Calculated properties

I-Cu2WS4 (I-42m) was studied in r2SCAN meta-GGA, where its crystallographic density Dx equals 4.68 g cm⁻³, its energy above the lowest-energy combination of other phases equals 7 meV per atom and its crystal binding energy relative to isolated atoms equals 4.49 eV atom⁻¹.
Within r2SCAN+U, PrMn₂Sb₃O₁₂ (P3) is found to have a crystallographic density Dx of 5.90 g cm⁻³ and an energy above the lowest-energy combination of other phases of 25 meV per atom.
TlCu₄S₃ (P4/mmm) was studied in HSEsol, where its volume per atom equals 17.0 Å3/atom.
Within r2SCAN meta-GGA, C40 CrSi₂ (P6₂22) is found to have a magnetization M of 0.00 μB per atom.
Within HSE06 hybrid DFT, K₂AuOI (Pmma) is found to have a calculated Eg of 3.49 eV.
Within r2SCAN+rVV10, KNiO2 (C2/m) is found to have a volume per atom of 11.5 Å3/atom.
Within r2SCANh, delafossite-type CuTaN₂ is found to have a calculated minimum direct band gap of 1.60 eV, a crystallographic density Dx of 9.17 g cm⁻³ and an energy above the lowest-energy combination of other phases of 135 meV per atom.
tetragonal HfO₂ (ISPIN = 1) was studied in r2SCAN meta-GGA, where its heat of formation equals -3.75 eV atom⁻¹. As measured, HfO2 (monoclinic, P21/c) has a formation enthalpy of -1113 kJ/mol (298 K).
KBaWMoO₆ (F-43m) was studied in r2SCAN+U, where its heat of formation equals -2.51 eV atom⁻¹.
Within HSEsol, Cs₂BeS₂ (Ibam) is found to have a calculated Eg of 3.88 eV.
Within r2SCAN meta-GGA, RbNaCu₆S₄ (Cmcm) is found to have a heat of formation of -0.54 eV atom⁻¹.
RhSeCl (P6₃mc) was studied in r2SCAN+rVV10, where its calculated Eg equals 1.46 eV. Experimentally, RhSeCl (P63mc) has a band gap of 1.4 eV (powder, 295 K, transmission EELS onset).
Within r2SCAN+U+rVV10, MoCl₂ (C2/m) is found to have a heat of formation of -0.98 eV atom⁻¹. When MoCl2 (Cmce) is measured, the formation enthalpy is -0.974 eV/atom (298 K).
Within r2SCAN meta-GGA, Li₃Al₂(PO₄)₃ (P1) is found to have a volume per atom of 12.2 Å3/atom.
Within r2SCAN meta-GGA, Cs₂CaPdF₆ (I4/mmm) is found to have a magnetization M of 0.00 μB per atom.
MgAuGa (Pnma) was studied in r2SCAN meta-GGA, where its magnetization M equals 0.00 μB per atom.